Benchmark for La5C2Br9 (Pnma)

Volume. Calculations give 28.86 Å³/atom with r2SCAN+rVV10. Experiment gives 28.99 Å³/atom (293 K, diffraction).